First-principles data

Crystal & Symmetry & Case & Method & Remark & Result & lab value \\
\hline
CrSO6 & P4/mmm & - & hybrid DFT (HSE06) & - & calculated Eg 0.0 eV & - \\
Ir₃Co₄Ni & P4mm & - & DFT-PBEsol & - & theoretical density 15.30 g/cm3; average nearest-neighbor distance 2.511 Å; lattice constant a 2.607 Å; c 13.91 Å; mean bond length between the Ni site and its 12 nearest neighbours 2.592 Å & - \\
LiNbO₂ (lithium niobite) & P6₃/mmc & ε = -3.6% along [112̄0], all other strain components zero & DFT-PBEsol & - & hole eff. mass (directional harmonic avg.) 0.700 m₀; E_strain 19.07 meV per atom; uniaxial stress σ (positive in tension) -18.09 GPa & - \\
Ge₅C₇ & Cm & -2.4% equibiaxial strain in (001) & DFT-PBEsol & doubtful: the cell isn't fully relaxed & volume 11 Å³/atom & - \\
Cu₂MnSbS₄ & Fmm2 & uud state & BEEF-vdW & doubtful & ΔE vs. the calculation with initially parallel spins 62.94 meV per Mn atom & - \\
Y2AgZn4Ga3 & P-4m2 & - & DFT (LDA) & - & volume 17 Å³/atom & - \\
Cu7Sn3 & C2/m & - & hybrid DFT (HSE06) & - & density of electronic states g(E) within roughly 0.2 eV on either side of the Fermi level 0.237 states/eV per atom & - \\
Hf₆HgBi₂ & P6̄2m & - & hybrid DFT (HSE06) & - & volume 23 Å³/atom & - \\
GaAl₂P₃ & Cc & +1% [100] uniaxial strain & GFN1-xTB (tight binding) & - & volume 22 Å³/atom & - \\
Ca2PtNi3 & R-3m & - & DFT (r2SCAN) & - & volume 16 Å³/atom & - \\
HfZr₂S₅Te & P1 & P1 ordering, 56% unlike pairs & rev-vdW-DF2 & - & volume 24 Å³/atom & - \\
ScInSe₂ & P3̄m1 & in the unit cell of ScInTe₂ & DFT (r2SCAN) & - & calculated Eg 0.4 eV & - \\
B1 lead selenide & - & at 2 GPa & WC & - & volume 27 Å³/atom & PbSe (Fm-3m) at ambient pressure: volume 28.67 Å³/atom (298 K, diffraction) \\
BaSrPb₂Zn₂N₄ & Amm2 & - & DFT-PBEsol & - & lowest zone-center optical phonon frequency (negative if imaginary) -177.3 cm⁻¹ & - \\
TiHfSn₂S₈ & P2/m & - & r²SCAN+D3(BJ) & - & mean bond length between the Hf site and its 6 nearest neighbours 2.544 Å & - \\
Cs₂MoI₃Br₃ & P3̄m1 & - & DFT (r2SCAN) & - & density of electronic states g(E) within roughly 0.4 eV on either side of the Fermi level 0.483 states/eV per atom; near-EF spin polarization 76.34 %; largest local spin magnetic moment μ_spin 1.895 Bohr magnetons & - \\
PdNi₃Sn₃ & Cm & - & PET-OMat-S (machine-learned potential) & - & volume 17 Å³/atom & - \\
NaScTe₂ & R3̄m & - & LAK & - & volume 30 Å³/atom & - \\
Au₅Al & P4/mmm & +1.6% equibiaxial strain in (001), other strain components zero & hybrid DFT (HSE06) & doubtful: it relaxed to a cell whose proportions differ from the given one's by over 8% & density of electronic states g(E) within roughly 0.2 eV on either side of the Fermi level 0.241 states/eV per atom; E_strain 7.283 meV per atom; mean in-plane stress σ∥ (positive = tensile) 4.183 GPa & - \\
Sr₄Ru₂CoNiSi₄ & P1 & - & r²SCAN+rVV10 & - & volume 24 Å³/atom & - \\
Cr3Si-type Mo₃Pt & - & +2% equibiaxial strain in (001) & AM05 & - & density of electronic states g(E) within roughly 0.2 eV on either side of the Fermi level 1.091 states/eV per atom & - \\
SOCl2 & P21/c & at 1 GPa & r²SCAN+D3(BJ) & doubtful & average electron effective mass 2.52 m₀ & - \\
C₆H₈O₄ & P1 & at 1 GPa & DFT (r2SCAN) & - & hole eff. mass (directional harmonic avg.) 4.304 m₀ & - \\
Zr₂TaTe₆ & C2/m & - & r²SCAN+rVV10 & - & density of electronic states g(E) within roughly 0.2 eV on either side of the Fermi level 0.432 states/eV per atom & - \\
Mo₂NbW₅ & Cmmm & - & DFT (r2SCAN) & - & volume 16 Å³/atom & - \\
In₄BAs₄Sb & R3m & - & DFT (r2SCAN) & - & theoretical density 5.500 g/cm3; average nearest-neighbor distance 2.534 Å; lattice constant a 4.224 Å; c 52.27 Å; mean bond length between the In site and its 4 nearest neighbours 2.641 Å & - \\
Mg₂HfGa & P4/mmm & - & DFT (LDA) & doubtful: it includes the strain energy of another functional's geometry & E_f -0.2 eV/atom & - \\
AlPSe & P2₁/m & - & rev-vdW-DF2 & - & E_f -0.5 eV/atom & - \\
SrCu₂SiTe₄ & I222 & - & MS2 & doubtful: it includes the strain energy of another functional's geometry & E_f -0.4 eV/atom & - \\
K₂AuCuTe₂ & C2/m & - & DFT-PBEsol & - & lowest zone-center optical phonon frequency (negative if imaginary) 12.50 cm⁻¹ & - \\
B₂PAs & I4̄2d & - & DD-RSH-CAM & - & calculated Eg 1.9 eV & - \\
PdPtB & Pmn2₁ & - & hybrid DFT (HSE06) & - & calculated Eg 0.0 eV & - \\